Calculated properties

Calculations on Cu4 Ni1 Pt3 Sc4 Sn4 in P4̄3m (+3% biaxial strain parallel to (001), zero out-of-plane strain) with PBEsol yield a calculated electronic band gap of 0.00 eV.
Calculations on Pt2Se3 in R-3m with GFN1-xTB (tight binding) yield a calculated electronic band gap of 0.00 eV.
With r2SCAN+D3(BJ), we obtain for C₆H₂Cl₂O₄ in P2₁/c a calculated electronic band gap of 1.16 eV.
Calculations on Cd1 Hg1 S4 Zn2 in I4̄2m (+1% axial strain in the [001] direction) with PBEsol yield a calculated electronic band gap of 0.91 eV.
Calculations on Cd1 Mg3 S4 in Pmm2 with HSE03 yield a calculated electronic band gap of 3.41 eV.
Calculations on Al4 B1 Ga1 P6 in Cm (+1% axial strain in the [010] direction) with HSE06 yield a calculated electronic band gap of 1.83 eV.
Calculations on a sheet of Mo2 S6 W1 (both in-plane lattice constants changed by +3%) with HSE06 yield a calculated electronic band gap of 1.44 eV.
Calculations on N2 Tl1 V1 in Fd3̄m with HSE06 yield a calculated electronic band gap of 1.30 eV.
Calculations on In1 Mg5 in Amm2 with HSE06 yield a calculated electronic band gap of 0.00 eV.
Calculations on Co1 Fe3 Mn2 Pt2 in Amm2 with PBEsol yield a calculated electronic band gap of 0.00 eV.
With HSE06, we obtain for Mo2STe3 in P3m1 (+1% biaxial strain in the (0001) plane) a calculated electronic band gap of 0.00 eV.
With TM, we obtain for Fe3 Ni4 Pt1 in C2/m a calculated electronic band gap of 0.00 eV.
Calculations on C1 F4 in C2/c (at 4 gigapascals) with vdW-DF-C09 yield a calculated electronic band gap of 10.21 eV.
Calculations on Mg2CdZnS4 in Cm with r2SCAN yield a calculated electronic band gap of 2.66 eV.
Calculations on Au2 Li1 Mn1 in Fm3̄m (up-up-down-down antiferromagnetic order) with PBEsol yield a calculated electronic band gap of 0.00 eV.
With mBJ, we obtain for LaHfNO2 in Imma (at 2.5 GPa) a calculated electronic band gap of 2.78 eV. In experiments on LaHfNO2 (Pnma) at ambient pressure, the band gap is 3.35 eV.